Computed values

Within PBE+D3(BJ), Ta substituting for Zr in Hf2ZrSe6 (P-3m1) (1 in 4) is found to have a unit cell dimension a of 3.695 Å, a lattice parameter c of 18.22 Å, a mean dopant–neighbour distance over the 6 closest atoms of 2.615 Å and a volume change per atom of -1.451 %. Within r2SCAN+rVV10, Al2AsI (Cm, no. 8) (remark: doubtful: it includes the strain energy of another functional's geometry) is found to have an E_form of -0.30 eV per atom. The (001) surface of TaW2 (Fmmm) (13.5 Å film) was studied in DFT-PBE, where its WF equals 4.89 eV. Within revPBE, Cd2P3I(0 0 1) surface (C2/c, no. 15) (11.1 Å film) (remark: doubtful: it includes the strain energy of another functional's geometry) is found to have a surface formation energy of 0.57 J/m^2. A C_N center (site 4 of 8) in GeSi2N4 (Pm, no. 6) (12.5% C) was studied in DFT-PBEsol, where its unit cell dimension a equals 7.866 Å, its cell parameter along the b axis equals 3.005 Å, its lattice parameter c equals 7.776 Å, its mean dopant–neighbour distance over the 3 closest atoms equals 1.821 Å and its volume change per atom equals 2.714 %. The (10-10) surface of TiMoN2 (P-3m1) (9.8 Å film) was studied in revPBE, where its WF equals 3.78 eV. Within DFT-PBE, a neutral V_Si center (site 2 of 5) in GeSi5C5Sn (Cm, no. 8) (36-atom cell) (remark: doubtful) is found to have an electronic density of states near the Fermi level (within about 0.4 eV) of 0.201 states/eV per atom. TaTiB2 (R-3m) was studied in DFT-PBE, where its electronic density of states near the Fermi level (within about 0.2 eV) equals 0.370 states/eV per atom and its Fermi-surface average of v_F equals 6.512 10⁵ m/s. Within DFT-PBEsol, a Cl_O center (site 2 of 3) in ordered Hf0.25Ti0.75O2 (C222, no. 21) (1 in 24) (remark: doubtful) is found to have a net spin magnetisation per cell of 0.333 μ_B and a maximum atom-resolved spin moment of 0.056 μ_B. A neutral S vacancy in WS2 (P63/mmc) (24-atom cell) was studied in PBE+D3(BJ), where its mean radial displacement of the defect's first coordination shell (positive outward) equals -0.043 Å and its maximum atomic displacement in the host lattice equals 0.051 Å. Within DFT (LDA), Se substituting for N (site 8 of 8) in GeSi5N8 (Pm) (1 in 16) (remark: doubtful: the moment doesn't fit the electron count, so bands are partly filled on this k-mesh) is found to have a net spin magnetisation per cell of 0.834 μ_B and a maximum atom-resolved spin moment of 0.187 μ_B. B1 zinc oxide was studied in HSE06@PBE, where its theoretical VBM–CBM gap equals 2.76 eV. Experimentally, ZnO (phase not stated) has a band gap of 3.35 eV (bulk literature value). Al3P2As (Cm, no. 8) was studied in PBE+D3, where its E_form equals -0.60 eV per atom. A neutral Mo vacancy (site 2 of 4) in MoSTe (P3m1) (36-atom cell) was studied in rev-vdW-DF2, where its mean radial displacement of the defect's first coordination shell (positive outward) equals -0.006 Å and its maximum atomic displacement in the host lattice equals 0.193 Å. Within MACE-MPA-0 (machine-learned potential), Ni5Ir2CoSi8 (Pm, no. 6) is found to have a Hill shear modulus of 72.57 GPa, an E_VRH of 190.7 GPa, a highest zone-center phonon frequency of the computed cell of 413.1 cm^-1, a Poisson's ratio (Voigt–Reuss–Hill average) of 0.314, a speed of sound (longitudinal, polycrystalline) of 5.827 km s⁻¹ and a shear sound speed (polycrystalline) of 3.036 km s⁻¹. Within PBE+D3(BJ), a neutral V_Pb center in PbMgI4 (P-3m1, no. 164) (24-atom cell, from the pure elements) is found to have a formation enthalpy of 3.12 eV. Within HSE06@PBE, SnCs2Br2I4(1 1 0) surface (Imm2, no. 44) (6.6 Å film) is found to have an IP of 6.30 eV. Within PBE+D3(BJ), a 2D form of VSeTe (P-3m1, no. 164) (1 layer) (remark: doubtful) is found to have an E_vac − E_CBM of 5.24 eV. Within DFT (LDA), a sheet of Janus PtSSe (P3m1) (3 layers) (remark: doubtful) is found to have a WF of 5.80 eV. A Te_Cl center in cesium hexachlororhenate (Fm-3m, no. 225) (1 in 24) was studied in MACE-MPA-0 (machine-learned potential), where its energy of substitution equals 2.41 eV. orthorhombic nickel germanide(0 0 1) surface (8.8 Å film) was studied in DFT (LDA), where its electronic density of states near the Fermi level (within about 0.2 eV) equals 0.515 states/eV per atom. Pt3Te2Se2S2 (P1) was studied in DFT-PBEsol, where its average distance from Te to its 3 nearest neighbors equals 2.629 Å. BaSrTe4O12 (Amm2) was studied in MACE-MPA-0 (machine-learned potential) (remark: doubtful: the cell and its end members may not have kept one structure), where its mixing enthalpy with respect to Cmcm BaTe2O6 and Cmcm SrTe2O6 equals 0.711 meV/atom. Within DFT-r2SCAN, zirconium(IV) nitride (I-43d, no. 220) is found to have a Hill shear modulus of 24.17 GPa, an E_VRH of 68.17 GPa, a stiffness matrix element C11 of 138.3 GPa, a stiffness matrix element C12 of 120.7 GPa, a stiffness matrix element C44 of 46.18 GPa and a Poisson's ratio (Voigt–Reuss–Hill average) of 0.410. When Zr3N4 (Pnma) is measured, the Young's modulus is 171.5 GPa (film, mean of five paired hardness and modulus readings).